Computed values

Crystal, Space group, Case, experiment, Functional, Remark, Result
Ti6MnCu4Cd2, I4/mmm, -, -, DFT-r2SCAN, -, formation energy per atom -0.1 eV atom⁻¹
alpha-Y2Si2O7, P-1, (001)-oriented surface, -, DFT-r2SCAN, -, surface energy per unit area 0.9 J/m2
RuPt, R-3m, -, -, DFT-r2SCAN, -, modulus of elasticity in shear 105 GPa; Young's modulus of elasticity 282 GPa
GaN, P63/mmc, -, "GaN (wurtzite, P63mc): band gap = 3.4 eV (optical), band gap = 3.39 eV (298 K)", DFT-HSE06, -, calculated lowest direct bandgap 2.67 eV; calculated fundamental gap including spin–orbit effects 2.67 eV
PdIn7V7O28(SO4), P1, -, -, DFT-PBEsol, -, bulk modulus 78 GPa
Sc4MoSnB8Sb, P3m1, -, -, DFT-r2SCAN, -, volume per atom 12 Å^3/atom
Y2SeS2, Immm, -, -, r2SCAN+rVV10, -, modulus of elasticity in shear 28 GPa; Young's modulus of elasticity 72 GPa
Mg5Tl2In12Si5Sb4P20, I-42m, -, -, DFT-r2SCAN, -, volume per atom 25 Å^3/atom
OsSi2P4, Pc, (110)-oriented surface, -, DFT-r2SCAN, may be polar, surface energy per unit area 1.4 J/m2
BiAsO4, I41/a, -, -, DD-RSH-CAM with spin-orbit coupling, -, calculated DD-RSH-CAM minimum direct gap minus fundamental gap 0.16 eV
ordered In0.5Ga0.5P, Pmc21, -, -, derived from a search for surface states (r2SCAN), may differ on a face or cut of like energy, bulk bandgap retention at the surface with a semilocal functional 92 %
MgSc8(SH)6S10, C2, -, -, DFT-r2SCAN, -, total magnetic moment per atom 0.0 μB per atom
K2TaNbO6, Amm2, -, -, DFT-r2SCAN, -, total magnetic moment per atom 0.0 μB per atom
Os5ZnAl7, I4mm, -, -, DFT-r2SCAN, -, root-mean-square Fermi speed ⟨v_F²⟩^(1/2) 5.48 10⁵ m/s; intraband plasma frequency for a-axis polarisation 4.96 eV; plasma frequency for light polarized along b 4.96 eV; Drude plasma frequency for E ∥ c 1.10 eV
Pd4Se, P-421c, (100)-oriented surface, -, DFT-r2SCAN, -, r2SCAN molecular adsorption energy of CH4 -0.28 eV
Ba5SrMg2Si4O16, C2/m, -, -, DFT-r2SCAN, -, formation energy per atom -3.2 eV atom⁻¹
ThAl3, P63/mmc, (0001)-oriented surface, -, DFT-r2SCAN, -, E_vac − EF 3.8 eV
Mn5Ga2Si, I4/mmm, -, -, DFT-r2SCAN, -, calculated band gap 0.0 eV
BaRh2P4, I4/mmm, -, -, DFT-r2SCAN, -, bulk modulus 119 GPa
AlSi2As, I-42d, (112)-oriented surface, -, DFT-r2SCAN, -, surface energy per unit area 0.9 J/m2
Mn2GeS4, I-4, -, -, DFT-r2SCAN, -, bulk modulus 39 GPa
BaMgPF, P4/nmm, -, -, DFT-HSE06, -, volume per atom 22 Å^3/atom
Ag2CuPSe4, I-4, -, -, DFT-HSE06, -, volume per atom 24 Å^3/atom
Mg12Cd5SnSe6S12, Cm, -, -, HSEsol, -, volume per atom 24 Å^3/atom
K2F, P63/mmc, -, -, DFT-r2SCAN, -, density 1.68 g/cm3; formation energy with respect to competing phases 139 meV per atom; atomization energy per atom 2.67 eV atom⁻¹; electronic DOS g(EF) 0.22 per eV per atom
Cs2WO3, Immm, -, -, r2SCAN+rVV10, the magnetic order is undecided, highest magnetic moment on any atom 0.22 Bohr magnetons; Js 0.05 T; magnitude of the spin polarization at the Fermi level 12 %
ordered InAs0.8P0.2, P21, -, -, "the study of doping limits (r2SCAN, against HSE06's band edges)", -, n-type Fermi-level limit below EC -1.16 eV; E_pin(p-type) − E_VBM -0.64 eV
HfTaMoBi, I4/mmm, -, -, DFT-PBEsol, -, formation energy per atom -0.1 eV atom⁻¹
NbPt2, Immm, (031)-oriented surface, -, DFT-r2SCAN, -, E_vac − EF 4.8 eV
LiRh7O12, R3, "(0001)-oriented surface, slab: large", -, RPBE, -, adsorption energy of OH calculated with the RPBE functional 0.53 eV; adsorption energy of OOH calculated with the RPBE functional 3.49 eV; E_ads(OH) − E_ads(OOH) (RPBE) -2.96 eV
Fe10Si3Te3, P21/m, -, -, DFT-r2SCAN, -, density 6.30 g/cm3; formation energy with respect to competing phases 209 meV per atom; atomization energy per atom 4.20 eV atom⁻¹; electronic DOS g(EF) 0.45 per eV per atom
Gd4Cr4SiO20, I41/a, -, -, DFT-r2SCAN, -, volume per atom 12 Å^3/atom